[PBEsol+D3(BJ)] Ge4P7N [R3, #146]: density of states N(E) averaged over approximately EF ± 0.4 eV = 0.264 states/eV per atom
[HSE06] InGaZnO4 [R3m, #160], In-site Cd, 1 in 4: computed maximum gap around the Fermi energy = 2.419 eV, computed HOMO-LUMO energy gap ΔEHL = 0.000 eV, total spin magnetic moment of the cell = 1 Bohr magnetons, largest on-site spin moment = 0.177 Bohr magnetons; vs expt.: undoped InGaZnO4 (R-3m): band gap = 3.27 eV (powder, optical gap)
[LDA] ScInS3 [Cc], Sb substituting for S (next to 2 In and 1 Sc), 1 in 18 (remark: doubtful: it includes the strain energy of another functional's geometry): energy of substitution = 2.42 eV
[r2SCAN] HfGe [Fm-3m], (001) surface, 16.1 Å film: density of states N(E) averaged over approximately EF ± 0.2 eV = 0.192 states/eV per atom
[HSE06] Ga2Al2B2As5P [C2, #5]: E_form = -0.24 eV/atom
[r2SCAN] fergusonite YNbO4 [C2/c], Si substituting for Nb, 1 in 4: energy of substitution = 3.16 eV
[HSE06] CsRbAuCl (11-20) [R3m, #160], 9.6 Å film: computed VBM–CBM gap = 3.20 eV
[r2SCAN] AlVO4 [F-43m], Ru substituting for V, 1 in 4: total spin magnetic moment of the cell = 1 Bohr magnetons, largest on-site spin moment = 0.498 Bohr magnetons
[PBEsol] Ca3Ga2Ge4 (010) [C2/m, #12], 6.1 Å film (remark: doubtful: the cells may differ in a second way, such as a distortion that only some of them made, so their differences needn't come from the stated change): workfunction = 3.84 eV
[r2SCAN+SOC] SrCa2Au3 [P4/mmm, #123]: density of states N(E) averaged over approximately EF ± 0.2 eV = 0.611 states/eV per atom
[r2SCAN] Mg4HfZrPb2 [P4/mmm]: unit cell dimension a = 4.401 Å, c-axis length = 4.516 Å, mass density = 7.418 g/cc, average nearest-neighbour interatomic distance = 3.110 Å, average distance d_avg from Hf to the 12 nearest atoms = 3.138 Å, average distance d_avg from Zr to the 12 nearest atoms = 3.140 Å
[WC] C40 CrSi2 [P6222]: computed maximum gap around the Fermi energy = 0.332 eV, computed HOMO-LUMO energy gap ΔEHL = 0.332 eV; vs expt.: band gap = 0.35 eV (C40 hexagonal, indirect)
[PBEsol] MnCo2Ga3 [P4/mmm, #123]: isotropic aggregate VS = 2.975 km/s, θD from the mean sound velocity = 433.9 K
[LDA] Mg2Au2Ag3 (100) [C2/m, #12], 4.4 Å film: density of states N(E) averaged over approximately EF ± 0.2 eV = 0.277 states/eV per atom
[r2SCAN] MgPdF6 (10-10) [R-3, #148], 5.8 Å film: average nearest-neighbour interatomic distance = 1.897 Å, film thickness t from the outermost nuclear positions = 6.759 Å, closest atom–atom distance = 1.848 Å
[PBEsol] CaZnGe [P-6m2, #187], neutral Zn vacancy (site 1 of 2), 36-atom cell, from the pure elements: defect formation enthalpy ΔHf = 1.20 eV